Computed values

HSE06 predicts that Ag2 Ba1 Se4 Si1 [I$\bar{4}$2m] has a formation energy of -0.93 eV per atom.
TPSS gives ordered ZrS$_{1.5}$Se$_{0.5}$ [Pm] a hole mass (harmonic mean over directions) of 0.744 m_e.
GGA-PBEsol predicts that Co1 Ga1 Hf1 Ru1 [F$\bar{4}$3m] (remark: without LO-TO splitting) has a highest zone-center phonon frequency of 225 cm⁻¹.
HSE12s gives S5 Se3 Sn3 Ti1 [R3m] (keeping the ZrSn$_{3}$S$_{5}$Se$_{3}$ lattice) a calculated band gap of 0.95 eV.
LDA predicts that NaLiSe [P4/nmm] has an elastic constant C33 of 62.20 GPa, an elastic constant C44 of 22.06 GPa, a Poisson's ratio (Hill average) of 0.240, a longitudinal speed of sound in a polycrystal of 4.519 km/s, a transverse speed of sound in a polycrystal of 2.644 km/s and an elastic Debye temperature of 328.5 K.
rVV10 predicts that Hf2 S2 Se4 Zr1 [C2/m] ((001) biaxial strain, ε = -1%) has an energy relative to the unstrained cell of 1.184 meV/atom and a mean in-plane stress, positive in tension of -0.778 GPa.
r2SCAN+rVV10 predicts that lead metastannate [Cmcm] has a volume of 13.9 Å³ per atom. Measurements on PbSnO3 (Fd-3m) find a volume of 15.39 Å³/atom (diffraction).
PET-OMat-S (machine-learned potential) gives magnesium germanium phosphide [P$\bar{4}$m2] (ε_[100] = -1.5%, uniaxial) a volume of 22.3 Å³ per atom.
optB88-vdW gives Ag2 Na4 P1 Sb1 [Amm2] a volume of 24.0 Å³ per atom.
LDA gives CaHfSi2O7 [C2] (remark: doubtful: it includes the strain energy of another functional's geometry) a formation energy of -3.51 eV per atom.
mTASK gives molybdenum phosphide [P$\bar{6}$m2] ((11$\bar{2}$0) biaxial strain, ε = +1.5%) a density of states within about 0.2 eV of the Fermi level of 0.346 states/eV per atom and a mean Fermi velocity of 6.863 10⁵ m/s.
r²SCAN gives Ba2 Ge2 Rh1 Ru1 [P$\bar{4}$m2] (remark: doubtful: it relaxed to a cell whose proportions differ from the given one's by over 8%) an elastic constant C33 of 8.43 GPa, an elastic constant C44 of 5.17 GPa, a Poisson's ratio (Hill average) of 0.205, a longitudinal speed of sound in a polycrystal of 2.659 km/s, a transverse speed of sound in a polycrystal of 1.619 km/s and an elastic Debye temperature of 172.7 K.